Calculations on orthorhombic Sc3Sb2As [Immm] with DFT-r2SCAN yield a formation energy of -1.2 eV per atom.

With DFT-r2SCAN, we obtain for orthorhombic Sc2ZrN3 [Immm] a width of the clear window above the lowest plasmon of 0.62 eV, a width of the hyperbolic range of photon energy of 0.00 eV, a chroma C* of 58, a lightness L* of 37, a redness a* of 54 and a yellowness b* of -21.

Calculations on tetragonal ThCo2Ge2 [I4/mmm] with DFT-r2SCAN yield a density of 9.86 g/cm³, an energy above competing phases of -54 meV/atom, a cohesive energy of 5.20 eV/atom and a states at Fermi level of 0.51 per eV per atom.

With DFT-r2SCAN, we obtain for B20 FeGe [P213] a net magnetic moment of 0.0 μB per atom. In the lab, it shows a saturation moment per atom of 0.5 μB (cubic B20).

With DFT-PBEsol, we obtain for Pd5InAs [P4/mmm] a phonon-limited resistivity at 300 K along the best direction of 8.40 μΩ cm, a ratio of the highest to the lowest resistivity by direction of 1.66, a phonon-limited resistivity at 77 K by Ziman's formula of 2.06 μΩ cm, a rise of the phonon-limited resistivity with temperature at 300 K of 0.353 % per K, a Drude lifetime of the electrons at 300 K of 40.8 fs and a plasma energy in PBEsol of 3.24 eV.

With r2SCAN, with independent particles, we obtain for orthorhombic MoMn2B4 [Immm] a film's extinction coefficient k at 193 nm of 2.17 and a film's refractive index n at 193 nm of 2.25.

Calculations on orthorhombic ordered CdTe0.25S0.75 [Pmn21] with AMSET without the carriers' screening of phonons (r2SCAN's bands fitted to HSE06's, with spin-orbit coupling) yield a mobility of holes at 600 K by AMSET of 6 cm²/(V s), a peak power factor with holes at 600 K by AMSET of 4.6 μW/(cm K²), a Seebeck coefficient with 10¹⁹ holes per cm³ at 600 K by AMSET of 414 μV/K, a peak figure of merit with holes at 600 K for an assumed lattice of 0.23, a mobility of holes at 600 K by AMSET along the second-best axis of 4 cm²/(V s) and a rate at which polar phonons scatter holes in the pure crystal at 600 K of 240.8 per ps.

With DFT-r2SCAN, we obtain for Pd5Pt5Cu2 [C2/m] a phonon-limited resistivity at 300 K along the best direction in r2SCAN of 14.65 μΩ cm.

Calculations on cubic boron monoarsenide [F-43m] with DFT-HSE06 yield a calculated band gap of 1.8 eV. Measurements on it find a band gap of 1.81 eV (cubic).

With r2SCAN+rVV10, we obtain for tetragonal Ag2MgSiTe4 [I-42m] a shear modulus of 14 GPa and a Young's modulus of 37 GPa.

With DFT-r2SCAN, we obtain for orthorhombic ZrFe6Ga6 [Immm] a net magnetic moment of 1.1 μB per atom.

With DFT-r2SCAN, we obtain for tetragonal ScZr4N4 [I4/m] a volume of 13 Å³ per atom.

Calculations on monoclinic BaMo2O3(PO4)(P2O7) [Cc] with r2SCAN+U, with HSE06's ε∞ yield a highest vibration at Γ, with the longitudinal shift of 1227 cm⁻¹ and a width of negative permittivity between 770 and 1250 cm⁻¹ of 11.6 cm⁻¹.

Calculations on the (410) face of orthorhombic CaCuAs [Pnma] with DFT-r2SCAN yield an ionization potential of 3.8 eV.

Calculations on the (116) face of D023-ZrGa3 with DFT (LDA) yield a surface energy of 1.4 J/m².

Calculations on CsAuO2 [Cmcm] with DFT-r2SCAN yield a formation energy of -0.9 eV per atom.

Calculations on Mg2CoGa3 [Cmcm] with DFT-r2SCAN yield a volume of 16 Å³ per atom.

Calculations on Ta4SiC2 [Cmcm] with DFT-r2SCAN yield a volume of 13 Å³ per atom.

With r2SCAN+rVV10, we obtain for monoclinic AgAl3As2Te2 [C2] a bulk modulus of 62 GPa.

With HSE06+D3, we obtain for rhombohedral Bi3SbTe6 [R-3m] a net magnetic moment of 0.0 μB per atom.

With DFT-PBEsol, we obtain for the (102) face of tetragonal Y4Pd3Ga16 [P4/mmm] a surface energy of 1.2 J/m².

Calculations on orthorhombic La4GeTe3 [Cmmm] with Ziman's formula (on r2SCAN's electron-phonon coupling, with PBEsol's spin-orbit correction) yield a rise of the phonon-limited resistivity with temperature at 300 K in r2SCAN, with any correction for spin-orbit coupling of 0.347 % per K.

Calculations on the (130) face of orthorhombic YTa2N4 [Cmcm] with DFT-r2SCAN yield a surface energy of 1.4 J/m².

Calculations on trigonal AlGeO3 [P-31m] with DFT-r2SCAN yield a formation energy of -2.5 eV per atom.